cubic Ti$_{6}$In$_{2}$O in Fm$\bar{3}$m by r²SCAN -> Hill-averaged shear modulus G$_{H}$ 59.05 GPa, Hill-averaged Young's modulus 154.7 GPa, elastic stiffness coefficient c$_{11}$ 171.6 GPa, elastic stiffness coefficient c$_{12}$ 117.5 GPa, elastic stiffness coefficient c$_{44}$ 98.93 GPa
hexagonal titanium(IV) carbide in P$\bar{6}$m2 by PET-MAD-S 1.6 (machine-learned potential) (remark: doubtful: the cell is unstable against strain in DFT) -> Hill-averaged shear modulus G$_{H}$ 68.62 GPa, Hill-averaged Young's modulus 185.4 GPa, VRH Poisson's ratio 0.351 [measured: TiC (Fm-3m): Young's modulus 460 GPa (sound velocity); TiC (face centered cubic, Fm-3m): shear modulus 186 GPa; TiC (phase not stated): Poisson's ratio 0.19 (near-stoichiometric)]
trigonal GaAlPSb in P3m1 by LDA -> Hill-averaged shear modulus G$_{H}$ 36.78 GPa, Hill-averaged Young's modulus 93.08 GPa, elastic stiffness coefficient c$_{11}$ 115.1 GPa, elastic stiffness coefficient c$_{12}$ 43.23 GPa, elastic stiffness coefficient c$_{13}$ 31.84 GPa, elastic stiffness coefficient c$_{33}$ 153.0 GPa
orthorhombic Pt$_{5}$Zn$_{3}$ in Pbam, on the lattice of Pt5Al3 by PET-OMAD-S (machine-learned potential) -> Hill-averaged shear modulus G$_{H}$ 60.64 GPa, Hill-averaged Young's modulus 164.9 GPa, VRH Poisson's ratio 0.360, v$_{L}$ (polycrystal) 4.044 km s⁻¹, transverse sound velocity v$_{t}$ of the polycrystalline aggregate 1.892 km s⁻¹, Debye temperature (elastic) 261.0 K
ZnB2SiO6 in R-3, No. 148 by CHGNet 0.3.0 (machine-learned potential) -> Hill-averaged shear modulus G$_{H}$ 84.99 GPa, Hill-averaged Young's modulus 222.1 GPa, elastic stiffness coefficient c$_{11}$ 445.0 GPa, elastic stiffness coefficient c$_{12}$ 168.5 GPa, elastic stiffness coefficient c$_{13}$ 98.71 GPa, elastic stiffness coefficient c$_{33}$ 226.2 GPa
orthorhombic PdZn in Pmmn by MACE-MPA-0 (machine-learned potential) -> Hill-averaged shear modulus G$_{H}$ 22.63 GPa, Hill-averaged Young's modulus 63.36 GPa, VRH Poisson's ratio 0.400, v$_{L}$ (polycrystal) 3.764 km s⁻¹, transverse sound velocity v$_{t}$ of the polycrystalline aggregate 1.538 km s⁻¹, Debye temperature (elastic) 210.6 K
BaCoRhP2 in I-4m2 by PET-OMat-S (machine-learned potential) -> Hill-averaged shear modulus G$_{H}$ 31.51 GPa, Hill-averaged Young's modulus 82.62 GPa, elastic stiffness coefficient c$_{11}$ 129.0 GPa, elastic stiffness coefficient c$_{12}$ 29.62 GPa, elastic stiffness coefficient c$_{13}$ 62.73 GPa, elastic stiffness coefficient c$_{33}$ 88.64 GPa
cubic NaAgF$_{3}$ in Pm$\bar{3}$m by SevenNet-0 (machine-learned potential) -> Hill-averaged shear modulus G$_{H}$ 8.52 GPa, Hill-averaged Young's modulus 24.28 GPa, largest normal-mode wavenumber at the simulation cell's Brillouin-zone center 405.9 cm^-1, VRH Poisson's ratio 0.425, v$_{L}$ (polycrystal) 4.141 km s⁻¹, transverse sound velocity v$_{t}$ of the polycrystalline aggregate 1.497 km s⁻¹